Within r2SCAN+U, ilmenite-type CoMnO₃ (0001) (outermost layer Co, subsurface 3 O, from the bulk band edges) is found to have a valence band maximum below the vacuum level of 5.3 eV.

Cl_Se in RuPSe (#14) was studied in r2SCAN with HSE06 band edges, where its full width at half maximum of the emission band at 300 K for hole capture at charge 0 equals 0.23 eV.

A neutral K vacancy in K2Mn2C12O12·2H2O (P21/c) (K-rich) was studied in r2SCAN+rVV10, where its E_form equals 3.8 eV.

C₄H₆DyFO₆ (#12) was studied in r2SCAN+rVV10, where its cell volume per atom equals 9 A^3/atom. In experiments on C4H6DyFO6 (C2/m), the volume is 9.98 Å³/atom (293 K, diffraction).

Within DFT-r2SCAN, W₃Al (1 1 0) (#223) (outermost layer a half layer of Al, subsurface W) is found to have a work function of 4.5 eV.

Within r2SCAN+U, weberite-type Ag₂NiGaF₇ (0 1 1) (outermost layer 2 F (out of 3 F), subsurface F, from the bulk band edges) is found to have a valence band maximum below the vacuum level of 7.3 eV.

Within DFT-r2SCAN, dilute-limit Ru incorporation in ZrSi2-type HfGe₂ (remark: it replaces Ge) is found to have a dissolution energy at saturation of 1.29 eV and a volume change of the host lattice of -2.8 Å³ per solute atom.

The (101) surface of scheelite-type YVO4 (I41/a) (ending in Y over O, from the bulk band edges) was studied in DFT-r2SCAN, where its EA equals 3.0 eV.

A neutral Pd vacancy in PdAsS (P213) (Pd-rich) was studied in DFT-r2SCAN, where its formation energy without structural relaxation equals 1.88 eV and its ΔM_tot equals 0.0 μ_B.

Within r2SCAN+rVV10 with HSE06 band edges, Ga_Ge in ordered GeSe₀.₅S₀.₅ (#26) (site 2b at 0.5 0.36 0.25, in the growth that favours it most) is found to have a defect formation energy ΔHD,q (q = +1, EF = EV) of 0.74 eV, a defect formation energy ΔHD,q (q = 0, EF = EV) of 1.14 eV and a defect formation energy ΔHD,q (q = -1, EF = EV) of 1.67 eV.

Within DFT-r2SCAN, cubic Laves phase LaNi₂ (1 1 1) (outermost layer a half layer of La, subsurface Ni and, on the other side, outermost layer a half layer of La, subsurface 3 Ni) is found to have a mean surface energy γ of 1.08 J/m² and an average tensile surface stress (τ11 + τ22)/2 of 2.4 N/m.

Within r2SCAN with HSE06 band edges, Al on Ho's site in HoAl3(BO3)4 (R32) is found to have a full width at half maximum of the emission band at 300 K for hole capture at charge -1 of 0.88 eV.

Within DFT-HSE06, F vacancy in NbOF3 (Cmcm) (site 8g at 0.22 0.29 0.25) (remark: further charges may be stable) is found to have a transition level ε(+/0) measured from the VBM of 4.03 eV and a transition level ε(+/0) measured down from the CBM of 0.01 eV.

Vanadium replacing Cd in ordered Hg₀.₇₅Cd₀.₂₅S (#31) was studied in r2SCAN+rVV10 with HSE06 band edges (remark: further charges may be stable), where its zero-phonon line energy E_ZPL for capture of an electron by the defect with charge +2 equals 0.56 eV, its Franck–Condon relaxation energy on electron trapping by the +2 charge state equals 0.29 eV, its average phonon energy for electron capture in charge state +2 equals 34 meV, its lower bound on the Huang–Rhys factor S for electron capture in charge state +2 equals 8.4 and its classical electron capture barrier ΔEb (initial charge +2) equals 0.06 eV.

Within DFT-HSE06, ordered Mg₀.₁₂₅Zn₀.₈₇₅O (213̄0) (#156) (outermost layer MgZnO₂, subsurface Zn₂O₂, from the bulk band edges) is found to have a valence band maximum below the vacuum level of 6.8 eV.

Within r2SCAN with HSE06 band edges, Mg_As in AgMgAsO₄ (#82) (in equilibrium with the phases into which the crystal would decompose) (remark: further charges may be stable) is found to have a midgap formation energy of 6.21 eV.

ordered HgSe₀.₈S₀.₂ (011̄2) (#160) (outermost layer Hg, subsurface Se, Hg, Se, Hg and S) was studied in r2SCAN+rVV10, where its work function equals 4.2 eV.

Sn on Ge's site next to a vacancy of Ge in zinc-blende SiGe (F-43m) (an ordered alloy) was studied in DFT-HSE06 (remark: Sn_Ge–v_Ge(0) can rearrange into a lower defect; Sn_Ge(0) can rearrange into a lower defect; v_Ge(0) can rearrange into a lower defect), where its E_bind (positive = bound) for (Sn_Ge–Va_Ge)× formed from Sn_Ge× + Va_Ge× equals 0.41 eV.

Within DFT-HSE06, the Sr_Hf-Al_Hf complex in monoclinic HfO₂ (#14) (remark: the host may rearrange around Al_Hf–Sr_Hf(-1)) is found to have a metastable transition level ε(-/2-) measured from the VBM of 2.04 eV and a metastable transition level ε(-/2-) measured down from the CBM of 3.65 eV.

The (310) surface of La2CrO6 (C2/c) (ending in O over 4 O) was studied in DFT-r2SCAN, where its γ_surf equals 0.6 J/m².

The (010) surface of Cu(NH3)2Br (C2/c) (ending in 2 H over H2Br) was studied in r2SCAN+rVV10, where its γ_surf equals 0.2 J/m².

Within r2SCAN with HSE06 band edges, Nb_Cu in CuNbO₃ (#12) (site 4g at 0 0.15 0) (remark: further charges may be stable) is found to have a transition level ε(4+/3+) measured from the VBM of 0.42 eV, a transition level ε(4+/3+) measured down from the CBM of 1.79 eV, a transition level ε(3+/2+) measured from the VBM of 1.48 eV and a transition level ε(3+/2+) measured down from the CBM of 0.73 eV.

La₃MnAlS₇ (112̄0) (#173) (outermost layer La, subsurface LaS₂, from the bulk band edges) was studied in DFT-r2SCAN, where its valence band maximum below the vacuum level equals 4.1 eV.

Within r2SCAN+rVV10, SiSe₂ (1 1 0) (#14) (outermost layer Se, subsurface Se and SiSe₂) is found to have a Δz of surface Se (positive away from the slab center) of 0.70 angstrom.